{"formula": "orthorhombic CuGe2P3", "sg": "Imm2, no. 44", "expt.": "CuGe2P3 (phase not stated): band gap = 0.9 eV (298 K)", "xc": "HSE06", "remark": "doubtful", "theoretical E_g [eV]": 0.46}
{"formula": "rhombohedral CdNiC2O6", "sg": "R-3, no. 148", "case": "+2% biaxial strain parallel to (0001), zero out-of-plane strain", "xc": "sX-LDA", "theoretical E_g [eV]": 5.03}
{"formula": "trigonal AsSeCl", "sg": "P3m1, no. 156", "case": "ε_biax = +3% in the (0001) plane", "xc": "HSE06+D3", "theoretical E_g [eV]": 1.60}
{"formula": "tetragonal ordered RbMgAs0.5Sb0.5", "sg": "P4mm, no. 99", "xc": "N12", "theoretical E_g [eV]": 0.78}
{"formula": "tetragonal RbNaS", "sg": "P4/nmm, no. 129", "case": "-0.5% uniaxial strain parallel to [001]", "xc": "HSE06@PBE", "theoretical E_g [eV]": 3.47}
{"formula": "tetragonal Al2BP2As", "sg": "I-4m2, no. 119", "case": "ε_biax = -1.6% in the (001) plane", "xc": "HSE06", "theoretical E_g [eV]": 1.49}
{"formula": "RuRhPt2Al4", "sg": "P4mm", "xc": "HSE06", "theoretical E_g [eV]": 0.00}
{"formula": "Pt3Al", "sg": "R-3m", "xc": "mBEEF", "theoretical E_g [eV]": 0.00}
{"formula": "monoclinic ordered ZrTa0.5Nb0.5O4F", "sg": "P2, no. 3", "case": "ε_biax = +1.5% in the (001) plane", "xc": "r2SCAN+D3(BJ)-ATM", "theoretical E_g [eV]": 3.66}
{"formula": "tetragonal MgZn2O3", "sg": "I-4m2, no. 119", "case": "ε_biax = +2% in the (001) plane", "expt.": "MgZn2O3 (alloy, P63mc): band gap = 3.99 eV (film, optical transmission)", "xc": "RS-DDH", "theoretical E_g [eV]": 3.70}
{"formula": "tetragonal Mg4La", "sg": "I4/m, no. 87", "xc": "HSE06", "theoretical E_g [eV]": 0.00}
{"formula": "rhombohedral NaAg2InCl6", "sg": "R3, no. 146", "xc": "HSE06", "theoretical E_g [eV]": 3.51}
{"formula": "trigonal ordered Mg0.5Zn0.5O", "sg": "P-3m1, no. 164", "case": "+1% uniaxial strain parallel to [0001]", "expt.": "Mg0.5Zn0.5O (alloy): band gap = 4.5 eV (film, metastable solid solution)", "xc": "DD-r2SCANH", "theoretical E_g [eV]": 4.76}
{"formula": "SiC2N4", "sg": "Pn-3m", "case": "at 3 GPa", "xc": "r2SCAN+D4", "theoretical E_g [eV]": 4.88}
{"formula": "tetragonal ordered Ta0.5Nb0.5Mo3", "sg": "P4/mmm, no. 123", "case": "ε_biax = -1% in the (100) plane", "xc": "PBEsol", "theoretical E_g [eV]": 0.00}
{"formula": "orthorhombic ordered BaSe0.25Te0.75", "sg": "Pmmm, no. 47", "xc": "vdW-DF3-opt2", "theoretical E_g [eV]": 1.51}
{"formula": "orthorhombic BaY", "sg": "Cmmm, no. 65", "xc": "PBEsol", "theoretical E_g [eV]": 0.00}
{"formula": "tetragonal VCuAl2", "sg": "P4/mmm, no. 123", "xc": "HISS", "theoretical E_g [eV]": 0.00}
{"formula": "HgMoO4", "sg": "C2/c", "case": "+2.4% biaxial strain in the (100) plane", "xc": "DD-RSH-CAM", "theoretical E_g [eV]": 4.67}
{"formula": "hexagonal perovskite BaNiO3", "xc": "PBEsol+U", "theoretical E_g [eV]": 1.52}
{"formula": "AgMgSn", "sg": "I4mm", "case": "on the lattice of AgInSn", "xc": "WC", "theoretical E_g [eV]": 0.00}
{"formula": "rhombohedral CoNi3", "sg": "R-3m, no. 166", "case": "+2.4% biaxial strain parallel to (0001), zero out-of-plane strain", "xc": "HSE06", "theoretical E_g [eV]": 0.00}
{"formula": "monoclinic BaSe3", "sg": "C2/m, no. 12", "expt.": "BaSe3 (P-421m): band gap = 1.6 eV (powder, optical absorption edge)", "xc": "HLE16", "theoretical E_g [eV]": 0.00}
{"formula": "tetragonal CsLiCdSe2", "sg": "I-4m2, no. 119", "case": "constrained to the CsLiCdS2 lattice", "xc": "HSE06", "theoretical E_g [eV]": 2.89}